First-principles data

formula, space group, system, method, remark, volume [Å³/atom], experiment
WCrO4, P-421m, +1.5% biaxial strain in the (110) plane, PET-OMat-S (machine-learned potential), doubtful: it relaxed to a cell whose proportions differ from the given one's by over 8%, 12, -
W₂CoTa, "F-43m, #216", under biaxial strain of +1% in the (001) plane, EAM (force field), not the ground state, 16, -
Mg2SnSiN4, I-4, -, PET-OMAD-S+D3(BJ) (machine-learned potential), -, 12, -
AuBa₂SbS₄, "Pmmm, #47", at 0.5 GPa, PET-OMat-S (machine-learned potential), -, 29, -
BiInCu₂Au₂, "I4mm, #107", -, r2SCAN, -, 19, -
RuCo3GeSi3, R3, -0.75% biaxial strain in the (0001) plane, PBEsol, -, 11, -
AlScN₂, "R-3m, #166", -, r2SCAN+D3(BJ)-ATM, -, 10, -
Cd₄SeTe₃, "P3m1, #156", -, Stillinger-Weber (force field), -, 32, -
Co2Al5, P63/mmc, +1.5% biaxial strain in the (0001) plane, r2SCAN, -, 14, unstrained Co2Al5 (P63/mmc): volume 13.67 Å³/atom (diffraction)
AlP, "P6₃/mmc, #194", "2 GPa, relaxed from P63/mmc", r2SCAN+rVV10, -, 23, -
L12 NiFe₃, -, -, EAM (force field), -, 11, -
SnCdAu₂Se₄, "I-42m, #121", -, PBEsol, -, 27, -
CrO₂, "Pnma, #62", non-spin-polarized, PBE, -, 10, CrO2 (P42/mnm): volume 9.50 Å³/atom (diffraction)
GeSi₄C₅, "R3m, #160", -, rev-vdW-DF2, -, 12, -
MoTa₂Si₆, "C222, #21", -, PET-OMAD-S (machine-learned potential), -, 14, -
TiHfO₂S₂, "Cmmm, #65", at 16 GPa, PBE+U, -, 14, -
Sn₂CoCu₄Ag, "R3m, #160", -, PBE, -, 15, -
Ni2PtCuAl2, P-4m2, at 5 GPa, PBEsol, -, 14, -
NiFe₂, "P-3m1, #164", -, CHGNet 0.3.0 (machine-learned potential), -, 11, -
GaBP₂, "P-4m2, #115", at 10 GPa, PBEsol+D3(BJ), -, 14, -
BiVS4, P-6m2, +2.4% uniaxial strain along [1-100], PBE+D3(BJ), -, 20, -
Co₃YB₂, "P6/mmm, #191", under biaxial strain of +3% in the (0001) plane, PBE, -, 11, unstrained Co3YB2 (P6/mmm): volume 11.11 Å³/atom (diffraction)
CrMo₃N₄, "P-6m2, #187", under biaxial strain of -0.8% in the (0001) plane, PBE, -, 9, -
In3AlN4, Pmm2, -, GFN1-xTB (tight binding), -, 16, -